Calculated properties

crystal	space group	system	theory	remark	electron affinity χ [eV]	expt.
zinc-blende SiGe	F-43m	(110) surface, 9.8 Å film, hydrogen-capped	GGA-PBEsol	-	3.49	-
BiSbSe<sub>3</sub>	-	2D form	HSE	-	4.90	-
ZnCdO2	P4/mmm	(110) surface, 6.9 Å film	r²SCAN	-	4.39	-
In₂GaAlSb₄ (010)	Cm	film 6.8 angstroms in thickness	r²SCAN+D3(BJ)	-	4.52	-
Cd2HgSTe2	Imm2	(010) surface, 6.7 Å film	LDA	-	4.46	-
WSeTe	Pnma	sheet, 2 layers	r²SCAN+D3(BJ)	-	3.64	-
hexagonal La<sub>2</sub>O<sub>3</sub>	P-3m1, trigonal	(0001) face, 12.1 Å slab	GGA-PBEsol	-	1.54	La2O3 (P-3m1): electron affinity 1.9 eV
GaAl<sub>5</sub>N<sub>6</sub>	P31m, trigonal	(10-10) face, 4.7 Å slab	GGA-PBEsol	-	3.51	-
SnGe<sub>3</sub>AsS<sub>2</sub>Cl	Pm, monoclinic	2D form, number of layers: 1	HSE06@PBE	doubtful	3.87	-
Al2O3	-	(0001) film, about 9 Å thick, with Ga for the outermost Al	r²SCAN+D3(BJ)	-	2.07	-
TiSiN2O	Cc	(010) surface, 8.7 Å film	HSE	-	2.90	-
4H-SiC	P63mc	(10-10) surface, 5.3 Å film, hydrogen-capped	HSE03	-	1.65	-
GeSiO<sub>4</sub>	Cmmm, orthorhombic	(100) face, 9.2 Å slab	GGA-PBEsol	-	5.13	-
FeMgClI<sub>2</sub>Br	-	2D form	HSE	doubtful	3.98	-
AlGa<sub>3</sub>P<sub>2</sub>As<sub>2</sub>	R3m, rhombohedral	(11-20) face, 9.8 Å slab	GGA-PBEsol	-	4.47	-
TiPtSi2	Pmn21	(100) surface, 3.6 Å film	GGA-PBE	-	3.82	-
zinc-blende MgSe	-	(110) face, 8.4 Å slab	rSCAN	-	3.22	-
wurtzite InSb	-	(11-20) face, 6.9 Å slab	GGA-PBEsol	-	4.29	InSb (F-43m): electron affinity 4.59 eV (300 K)
Al2PSb	R3m	(11-20) surface, 8.2 Å film	WC	-	4.40	-
SnS<sub>2</sub>	Fd-3m, cubic	(001) face, 7.8 Å slab	r²SCAN	-	4.85	SnS2 (2H polytype, hexagonal layered, P-3m1): electron affinity 4.16 eV (single crystal, (001) face, 300 K, IPES and XPS secondary electron cut-off)
BiNaSSe	R3m, rhombohedral	(11-20) face, 4.1 Å slab	revPBE	-	2.67	-
Mg4ZnS5	C2/m	(100) surface, 15.9 Å film	r²SCAN	-	3.50	-
Si2CGe	P3m1	(11-20) surface, 6.8 Å film	GGA-PBE	-	4.34	-
Mg₃SSeTe(112̄0)	P3m1	film 6.4 angstroms in thickness	PBE0@PBE	-	2.73	-
Sb<sub>2</sub>SeTe<sub>2</sub>	R3m, rhombohedral	2D form, 2L	PBE+D3(BJ)	doubtful	4.91	-
SnHf<sub>2</sub>S<sub>6</sub>	-	2D form	GGA-PBE	-	5.47	-
tetragonal HfO<sub>2</sub>	-	(100) face, 8.9 Å slab	HSE03	-	1.44	HfO2 (phase not stated): electron affinity 2.5 eV
CdMg<sub>5</sub>O<sub>6</sub>	C2/m, monoclinic	(100) face, 9.2 Å slab	LDA	-	3.91	-
anatase-type ZrO<sub>2</sub>	-	(110) face, 7.1 Å slab	HSE06@PBE	-	1.90	ZrO2 (phase not stated): electron affinity 2.07 eV
ZnSn2O5	Cmcm	(001) surface, 15.4 Å film	GGA-PBE	-	5.72	-
TiZrO<sub>4</sub>	P2/c, monoclinic	(001) face, 12.7 Å slab	r²SCAN	-	3.70	-
Ga<sub>3</sub>Te<sub>2</sub>Se	Cm, monoclinic	2D form, 2L	r²SCAN+rVV10	-	3.66	-